Formula; Symmetry; lab value; Theory; Remark; Result
CoMoSi; Pnma; -; DFT-r2SCAN; -; "maximum local magnetic moment 0.66 μ_B; spontaneous magnetization 0.28 T; magnitude of the spin polarisation of the Fermi-level density of states 34 %; energy of the lowest non-ferromagnetic order relative to the ferromagnetic state 7 meV per magnetic atom"
Al5Mn3; I4/mmm; -; DFT-r2SCAN; -; "maximum local magnetic moment 3.16 μ_B; spontaneous magnetization 0.29 T; magnitude of the spin polarisation of the Fermi-level density of states 24 %; energy of the lowest non-ferromagnetic order relative to the ferromagnetic state -41 meV per magnetic atom"
MnLaSi2; Cmcm; ordered moment 2.07 μB (TbFeSi2 type, for Mn, neutron diffraction), saturation moment per atom 0.45 μB (powder, 4.2 K, magnetisation extrapolated to infinite field); DFT-PBEsol; the magnetic order is undecided; "maximum local magnetic moment 1.76 μ_B; spontaneous magnetization 0.30 T; magnitude of the spin polarisation of the Fermi-level density of states 15 %; energy of the lowest non-ferromagnetic order relative to the ferromagnetic state 2 meV per magnetic atom"
NbNiSr2O6; Fm-3m; -; DFT-r2SCAN; the magnetic order is undecided; "maximum local magnetic moment 0.99 μ_B; spontaneous magnetization 0.00 T; magnitude of the spin polarisation of the Fermi-level density of states 0.00 %; energy of the lowest non-ferromagnetic order relative to the ferromagnetic state -2 meV per magnetic atom"
NH4Fe3(SO4)2(OH)6; C2; -; r2SCAN+U+rVV10; -; "maximum local magnetic moment 4.03 μ_B; spontaneous magnetization 0.00 T; energy of the lowest non-ferromagnetic order relative to the ferromagnetic state -80 meV per magnetic atom"
CdCo3N; Pm-3m; -; DFT-r2SCAN; -; "maximum local magnetic moment 1.25 μ_B; spontaneous magnetization 0.78 T; magnitude of the spin polarisation of the Fermi-level density of states 49 %; energy of the lowest non-ferromagnetic order relative to the ferromagnetic state 46 meV per magnetic atom"
NiLa3Ge2; Pnma; -; DFT-r2SCAN; the magnetic order is undecided; "maximum local magnetic moment 0.11 μ_B; spontaneous magnetization 0.07 T; magnitude of the spin polarisation of the Fermi-level density of states 51 %"
Ni3Ca2Li3N3; P-62m; -; DFT-r2SCAN; the magnetic order is undecided; "maximum local magnetic moment 0.43 μ_B; spontaneous magnetization 0.11 T; magnitude of the spin polarisation of the Fermi-level density of states 4 %; energy of the lowest non-ferromagnetic order relative to the ferromagnetic state 2 meV per magnetic atom"